Computed values

We ran DFT-PBEsol on rhombohedral LiSbSe$_2$ (No. 166) and found that its cell volume per atom is 22.4 Å^3/atom.
When α-Ge$_3$N$_4$ (-2.4% equibiaxial strain in (0001), other strain components zero) is calculated with DFT-r2SCAN (remark: without LO-TO splitting), the ω$_{max}$(Γ) is 946 1/cm. Experiment gives unstrained Ge3N4 (Fd-3m) a highest zone-centre phonon of 856 cm⁻¹ (powder, Raman spectroscopy).
When trigonal WMo$_3$S$_6$Se$_2$ (No. 156) ((0001) in-plane biaxial strain of +4.5%) is calculated with GFN1-xTB (tight binding), the cell volume per atom is 19.4 Å^3/atom.
We ran PBE+D3(BJ) on trigonal GaAlN$_2$ (No. 156) (12 GPa) and found that its computed band-gap energy is 3.33 eV.
We ran LDA (VWN) on monoclinic HfPtS$_2$Se$_2$ (No. 6) (+3% [010]/[100] shear strain) and found that its computed minimum direct energy gap is 0.641 eV.
When LaAgSTe (P21/c) is calculated with DFT-PBEsol (remark: doubtful: it includes the strain energy of another functional's geometry), the formation energy is -1.28 eV atom⁻¹.
We ran DFT-PBE on cubic TaTi$_3$C$_4$ (No. 221) and found that its cell volume per atom is 10.5 Å^3/atom.
When monoclinic WMoSi$_4$ (No. 12) ((001) in-plane biaxial strain of +1.5%) is calculated with DFT-PBE, the cell volume per atom is 14.0 Å^3/atom.
When trigonal SiGe (No. 156) (+1.2% strain applied along the [11-20] axis) is calculated with Tersoff (force field), the strain energy E$_s$ is 1.373 meV/atom and the uniaxial tensile stress (negative in compression) is 1.727 GPa.
We ran DFT-PBE on orthorhombic Ca$_3$BeF$_8$ (No. 65) and found that its formation energy is -3.44 eV atom⁻¹.
When triclinic Hf$_3$ZrO$_8$ (No. 1) is calculated with DFT-PBEsol, the longest center-to-vertex distance in the Hf coordination polyhedron is 2.223 Å.
When orthorhombic FeTaSe$_4$ (No. 65) is calculated with r2SCAN+rVV10 (remark: not the ground state), the DOS within ~0.2 eV of E$_F$ is 0.744 states/eV per atom, the spin polarization near the Fermi level is -43.06 % and the highest spin magnetic moment among all atomic sites is 2.980 μ_B.